1. Cd4La4SiGe3 in C2: GGA-PBEsol DOS near E_F (about ±0.4 eV) 0.557 states/eV per atom, isotropic shear modulus μ (Hill approximation) 39.58 GPa, isotropic Young's modulus in the Voigt–Reuss–Hill (VRH) scheme 100.0 GPa, polycrystalline Poisson's ratio ν (Hill average) 0.264, longitudinal sound velocity v_l (polycrystalline) 4.202 km/s, polycrystalline shear wave velocity 2.381 km/s
2. Co8Fe2WV in P-4m2: GGA-PBEsol (remark: doubtful) DOS near E_F (about ±0.4 eV) 1.297 states/eV per atom, electron spin polarization in an energy window around E_F -49.46 %, maximum spin magnetic moment on a single atom 2.667 μB
3. YC (yttrium monocarbide) in P63/mmc: optB88-vdW DOS near E_F (about ±0.2 eV) 1.072 states/eV per atom, Fermi-surface average of v_F 2.912 10⁵ m/s, relative total energy (Cmcm phase taken as zero) 181.2 meV atom⁻¹
4. Fe3Al (triiron aluminide) in Fm-3m, under uniaxial strain of -1.2% in the [111] direction: GGA-PBEsol local orbital moment on the most magnetic species 0.052 μB, E_strained − E_unstrained 2.040 meV atom⁻¹, longitudinal stress in uniaxial tension (+) or compression (−) -4.542 GPa
5. Ta3NbFe4Co4Ga4 in P-43m, -3% biaxial strain in the (111) plane: PBEsol+DMFT calculated bandgap 0.00 eV
6. scheelite-type ScVO4 in I41/a: GGA-PBEsol V/N 10.3 Å^3/atom; vs measured: ScVO4 (I41/amd): volume 11.72 Å³/atom (diffraction)
7. In6CuSb2 in P-62c: r²SCAN V/N 26.0 Å^3/atom
8. Na2IrF6 (disodium hexafluoroiridate) in P-31m: GGA-PBEsol V/N 13.4 Å^3/atom
9. 1T-niobium(IV) selenide: GFN1-xTB (tight binding) V/N 17.3 Å^3/atom; vs measured: NbSe2 (P-6m2): volume 22.24 Å³/atom (diffraction)
10. InRhRuTi in F-43m: WC (remark: doubtful: it includes the strain energy of another functional's geometry) formation energy -0.57 eV atom⁻¹
11. WCoPt2 in I4/mmm, spins ferromagnetic: SOGGA11 calculated bandgap 0.00 eV
12. Ru3Cr in Pm-3m: BEEF-vdW V/N 13.5 Å^3/atom